Calculated properties

compound & symmetry & case & functional & remark & bulk modulus [GPa] & measured \\
\hline
Ti2Cu3Ag3 & Pmm2 & 1/1 superlattice & PET-MAD-S 1.6 (machine-learned potential) & - & 118 & - \\
TaNbGaC & Pm & 1 + 1 superlattice & PET-MAD-S 1.6 (machine-learned potential) & - & 175 & - \\
C54 TiSi2 & Fddd & - & PET-OMat-S (machine-learned potential) & - & 134 & bulk modulus 148.9 GPa (single crystal, Hill average of Nakamura's measured elastic constants) \\
ordered RbSr0.5Ca0.5P & P-4m2 & - & PBEsol & - & 23 & - \\
BaSrRuNbO6 & F-43m & 1/1 superlattice & SevenNet-l3i5 (machine-learned potential) & - & 169 & - \\
WMoAsPBr2 & P3m1 & 1/1 superlattice & SevenNet-0+D3(BJ) (machine-learned potential) & doubtful: it relaxed to a cell whose proportions differ from the given one's by over 8% & 51 & - \\
ordered Mg0.75Zn0.25Se & P-43m & - & PBEsol & - & 52 & - \\
SrAuSi & P-6m2 & - & SevenNet-l3i5 (machine-learned potential) & - & 60 & - \\